Compound	Symmetry	System	Method	Remark	Result	experimental value
ordered Mg₀.₅Zn₀.₅F₂	Cmmm, No. 65	uniaxial strain ∥ [010]: +1.6%	HSE06@PBE	-	calculated minimum direct energy gap 7.735 eV	-
NbMnCoIn	F-43m, No. 216	-	SevenNet-l3i5 (machine-learned potential)	-	Hill-averaged shear modulus GH 26.33 GPa; aggregate Young's modulus Y (VRH) 74.47 GPa; elastic stiffness constant C11 170.2 GPa; elastic stiffness constant C12 131.1 GPa; elastic stiffness constant C44 32.13 GPa; Hill-averaged Poisson ratio 0.414	-
BaPbSn₂O₆	P4/mmm, No. 123	-	DFT (PBEsol)	doubtful	harmonic average of the effective mass of holes over crystal directions 1.429 mₑ	-
BaSnS₃	P6₃/mmc, No. 194	-	DFT (PBE)	-	electron effective mass 0.65 mₑ	-
ordered PbS₀.₅Se₀.₅	P4/nmm, No. 129	+1.5% equibiaxial strain in (001), other strain components zero	WC	-	harmonic average of the effective mass of holes over crystal directions 0.129 mₑ	-
LaMnO3	Pm-3m	at 2 GPa	TPSS	-	calculated E_gap 0.0 eV	LaMnO3 (orthorhombic perovskite, Pnma) at ambient pressure: band gap 1.3 eV
PtCu₅	Cmmm, No. 65	uniaxial strain ∥ [001]: -2%	PET-OMAD-S (machine-learned potential)	-	volume per atom 12 Å3/atom	-
CaCdCl4	-	sheet	RPBE	-	calculated minimum direct energy gap 4.064 eV	-
CoWP	Pnma	-	WC	-	volume per atom 12 Å3/atom	-
Ruddlesden-Popper Sr₂ZrO₄	-	(001) biaxial strain, ε = +2.4%	DFT (PBE)	-	harmonic average of the effective mass of holes over crystal directions 1.575 mₑ; elastic strain energy 12.09 meV atom⁻¹; average of the two in-plane principal stresses (tension taken as positive) 5.015 GPa	-
ordered Zr₀.₅Hf₀.₅O₂	P-4m2, No. 115	+2% equibiaxial strain in (001), other strain components zero	PET-OMat-S (machine-learned potential)	without LO-TO splitting	highest Γ-point phonon frequency 605 cm⁻¹	-
YSc₄InN₆	C2, No. 5	-	revPBE	-	electron effective mass 0.34 mₑ	-
GeTiO3	Pm-3m	-	DFT (PBEsol)	without LO-TO splitting	highest Γ-point phonon frequency 584 cm⁻¹	-
MgMnZnN₃	Cc, No. 9	-	DFT (PBEsol)	-	net magnetization 0.3 Bohr magnetons per atom	-
ordered Zr₀.₂₅Ti₁.₇₅N	Amm2, No. 38	-	PET-MAD-S 1.6 (machine-learned potential)	without LO-TO splitting	highest Γ-point phonon frequency 634 cm⁻¹	-
ordered Ba₀.₅Sr₀.₅TiO₃	P4mm, No. 99	-	DFT (r2SCAN)	-	calculated minimum direct energy gap 2.726 eV	Ba0.5Sr0.5TiO3 (alloy, Pm-3m): smallest direct gap 3.96 eV (film, optical transmittance)